Computed values

[GGA-PBEsol] monoclinic AlAsB₃Sb₃ (space group Pm, monoclinic): cell volume per atom = 19.1 Å³/atom
[HSE06 hybrid DFT] orthorhombic MnMoNbTa (space group Imm2, orthorhombic): cell volume per atom = 15.4 Å³/atom
[GGA-PBEsol] cubic potassium hexafluorotitanate(IV) (K₂TiF₆) (space group Fm-3m, cubic): cell volume per atom = 15.7 Å³/atom [measured: K2TiF6 (P-3m1): volume = 14.63 Å³/atom (diffraction)]
[GGA-PBEsol] chalcopyrite GeSb₂Zn: cell volume per atom = 28.1 Å³/atom
[GGA-PBEsol] tetragonal zirconium oxide, under 15 GPa pressure: cell volume per atom = 10.4 Å³/atom [measured: ZrO2 (P42/nmc) at ambient pressure: volume = 11.16 Å³/atom (diffraction)]
[SevenNet-0 (machine-learned potential)] orthorhombic lead tetrafluorostannate (PbSnF₄) (space group Amm2, orthorhombic): cell volume per atom = 18.2 Å³/atom
[r²SCAN+rVV10] orthorhombic chlorosilane (SiH₃Cl) (space group Cmc2₁, orthorhombic), under 4 GPa pressure: cell volume per atom = 12.3 Å³/atom
[PET-OMat-S (machine-learned potential)] orthorhombic PtW₅ (space group Cmmm, orthorhombic): cell volume per atom = 16.1 Å³/atom
[optB88-vdW] orthorhombic MoRu (space group Pmma, orthorhombic): cell volume per atom = 14.8 Å³/atom
[HSE06 hybrid DFT] cubic CoNi (space group Pm-3m, cubic): cell volume per atom = 11.5 Å³/atom
[AM05] trigonal Ag₂FrRbTe₂ (space group P-3m1, trigonal), under 4.5 GPa pressure: cell volume per atom = 31.1 Å³/atom
[SevenNet-0 (machine-learned potential)] orthorhombic cadmium zirconate (CdZrO₃) (space group Pnma, orthorhombic): cell volume per atom = 13.1 Å³/atom